TaW2ReSe8 (Pmm2), ε_[001] = +0.8%, uniaxial | PBE+D3(BJ) | atomic volume: 19.9 Å3/atom
γ-TiAl (P4/mmm) | DFT (PBE) | atomic volume: 16.2 Å3/atom
wurtzite BP (P63mc) | DFT (PBE) | atomic volume: 11.7 Å3/atom [experimental value: BP (F-43m): volume 11.77 Å³/atom (diffraction)]
face-centered cubic cobalt metal | DFT (PBE) | atomic volume: 10.9 Å3/atom [experimental value: volume 11.17 Å³/atom (diffraction)]